Calculated properties

Formula  Symmetry  Case  Functional  Remark  Result  experiment
SnGe$_2$N$_4$  R3m  [1$\bar{1}$00]–[11$\bar{2}$0] shear strain: +1.2%  DFT-PBEsol  -  calculated E$_g$ 0.98 eV  -
WS2  P-3m1  -  r2SCAN+rVV10  -  mean atomic volume 18.1 A^3/atom  WS2 (R3m): volume = 17.74 Å³/atom (diffraction)
Ti$_2$PbBaO$_6$  P4/mmm  -  DFT-PBE  -  calculated E$_g$ 1.83 eV  -
Fe3Co4Ni  Amm2  -  DFT-PBEsol  -  heat of formation 0.06 eV per atom  -
Sc$_2$BiTiO$_6$  R32  at p = 4 GPa  AM05+U  doubtful  N(E) within ~0.2 eV of E$_F$ 0.230 states/eV per atom; spin polarisation in the vicinity of the Fermi level 37.84 %  -
Ge$_2$ZrSiO$_6$  P4/mmm  -  DFT-PBEsol  doubtful  direction-averaged hole mass m$_h$ (harmonic mean) 1.468 m_0  -
NiFeBi$_2$O$_6$  R3  uniaxial strain ε = +0.75% along [0001]  DFT-PBEsol  -  cell length a 5.446 Å; c lattice constant 13.27 Å; D$_{calc}$ 9.189 g/cm^3; average nearest-neighbour interatomic distance 2.005 Å; shortest Ni nearest-neighbour distance 1.981 Å; longest Ni–X distance (X = first-shell neighbor) 2.058 Å  -
Al$_3$GaIn$_2$P$_6$  Cm  -  PBE0@PBE  -  calculated minimum direct band gap 2.827 eV  -
InAu$_5$  Pmm2  -  DFT (LDA)  -  mean atomic volume 17.5 A^3/atom  -
Zn4S3Te  Cm  -  DFT-PBEsol  -  mean atomic volume 21.3 A^3/atom  -
MoTiSe$_4$  P$\bar{6}$m2  uniaxial strain ε = +1% along [0001]  PBE+D3(BJ)  -  mean transverse strain ε$_{trans}$ -0.073 %  -
SnHfSiO6  P1  on the lattice of GeHfSiO6  DFT-PBEsol  -  calculated minimum direct band gap 3.408 eV  -